DFT results

Ge (space group No. 65) by GGA-PBEsol → DOS within ~0.4 eV of EF 0.401 states/eV per atom, maximum phonon frequency at Γ (simulation cell) 165.9 cm^-1
PbMgS2 (space group R-3m) by GGA-PBEsol → E_f -0.97 eV atom⁻¹
Ta5Nb3Se4 (space group I4mm) by r²SCAN+D3(BJ) → DOS within ~0.4 eV of EF 0.533 states/eV per atom, maximum phonon frequency at Γ (simulation cell) 250.4 cm^-1, ΔE_mix vs. P4/nmm Ta2Se and P4/nmm Nb2Se -30.36 meV/atom
CrB-type TaB by r²SCAN → mean atomic volume 11.2 Å³ per atom [measured: volume = 11.21 Å³/atom (diffraction)]
Ga2Al3P5 (space group C2) by r²SCAN → mean P-site bond distance (CN = 4) 2.366 Å
Nb6IrSn (space group No. 200) by r²SCAN → unit-cell parameter a 5.222 Å, crystallographic density Dx 10.13 g cm⁻³, avg. NN distance rNN 2.627 Å
BaSrNi2Si2 (space group No. 74) by GGA-PBEsol → isotropic aggregate VP 3.321 km s⁻¹, shear sound speed (polycrystalline) 1.986 km s⁻¹, Debye characteristic temperature from elastic data 227.0 K
Hf2PdAu3 (space group P4mm) by GGA-PBEsol (remark: without LO-TO splitting) → top zone-centre optical mode 168 cm^-1
SrAcGaO4 (space group No. 107), lattice parameters set to SrAcAlO4 values by DD-RSH-CAM → calculated minimum vertical band gap 6.336 eV
Mo2GaC (space group R3m) by rev-vdW-DF2 → E_f -0.16 eV atom⁻¹
La2PtGe3 (space group Imm2) by HISS → mean atomic volume 22.9 Å³ per atom
CuCN (space group No. 160) by HSE06+D3 (remark: without LO-TO splitting) → top zone-centre optical mode 2305 cm^-1
CsYIn2I2Br4 (space group No. 1) by GGA-PBEsol → mean atomic volume 38.2 Å³ per atom
NaBa2TlI6 (space group No. 146) by GGA-PBEsol → calculated band-gap energy 3.61 eV
KCsO (space group No. 129) by GGA-PBEsol (remark: doubtful: the cell is unstable against strain in DFT) → elastic stiffness constant C12 15.15 GPa, elastic stiffness constant C13 14.76 GPa, elastic stiffness constant C33 41.28 GPa
Au10InSn (space group No. 12) by HSE → calculated band-gap energy 0.00 eV
Zr2SSeTe2 (space group No. 156), uniaxially strained by +1% along [11-20], zero transverse strain by r²SCAN+D3(BJ)-ATM → DOS within ~0.2 eV of EF 0.104 states/eV per atom, energy relative to the unstrained structure 0.707 meV/atom, axial stress under uniaxial loading (tensile positive) 0.887 GPa
hexagonal close-packed Al, -1.6% [0001] uniaxial strain by r²SCAN → mean atomic volume 15.9 Å³ per atom [measured: unstrained Al (Fm-3m): volume = 16.60 Å³/atom (diffraction)]
CuCd2InSe4 (space group No. 8), (010) plane strained biaxially by +2% by r²SCAN+rVV10 → calculated band-gap energy 0.00 eV [measured: unstrained CuCd2InSe4 (alloy, F-43m): band gap = 1.05 eV]
Ni5Al3 (space group Cmmm), +2% biaxial strain in the (010) plane by EAM (force field) (remark: without LO-TO splitting) → top zone-centre optical mode 391 cm^-1
O3-NaCoO2, (0001) plane strained biaxially by -2% by PET-MAD-S 1.6+D3(BJ) (machine-learned potential) → mean atomic volume 8.9 Å³ per atom
InSn2 (space group No. 58) by DFT-LDA (remark: doubtful: it includes the strain energy of another functional's geometry) → E_f 0.14 eV atom⁻¹
half-Heusler ZrIrAs (space group F-43m) by GGA-PBEsol → mean atomic volume 18.8 Å³ per atom
Be2CdZnS4 (space group No. 156) by r²SCAN+D3(BJ)-ATM → lowest ω_opt(Γ) (< 0 if imaginary) 43.18 cm^-1, direction-averaged optical dielectric constant 5.277, zero-frequency electronic refractive index (directional average) 2.297, ne − no 0.102
Ta2Ti2GeSi (space group P4mm), on the lattice of Ta2V2GeSi by r²SCAN → avg. NN distance rNN 2.557 Å, mean Ti-site bond distance (CN = 8) 2.543 Å
Sr2YScPt4Zn2 (space group No. 21) by GGA-PBEsol → isotropic aggregate VP 3.682 km s⁻¹, shear sound speed (polycrystalline) 1.750 km s⁻¹, Debye characteristic temperature from elastic data 210.9 K
Ga7AlTe8 (space group No. 156) by r²SCAN+D3(BJ) → crystallographic density Dx 5.222 g cm⁻³, avg. NN distance rNN 2.551 Å, unit-cell parameter a 4.070 Å, c 34.04 Å, mean Te-site bond distance (CN = 3) 2.665 Å
HgI2 (space group Cmc21), at 2 GPa by HSE06+D3 → calculated band-gap energy 2.37 eV [measured: HgI2 (β, Cmc21) at ambient pressure: band gap = 2.39 eV]
CrRu3 (space group No. 221) by PET-OMat-S (machine-learned potential) → mean atomic volume 13.4 Å³ per atom
GaAlPN (space group Pmm2) by GGA-PBEsol → shear sound speed (polycrystalline) 4.050 km s⁻¹, Debye characteristic temperature from elastic data 543.6 K
Au3VTe4 (space group No. 215) by GGA-PBEsol → harmonic mean of the directional hole effective masses 0.271 m_0, modulus of rigidity (Hill average) 12.86 GPa, Hill Young's modulus EH 33.32 GPa, elastic stiffness constant C11 45.24 GPa, elastic stiffness constant C12 18.16 GPa
LiBSiO4 (space group I-4) by QSGW → calculated band-gap energy 11.02 eV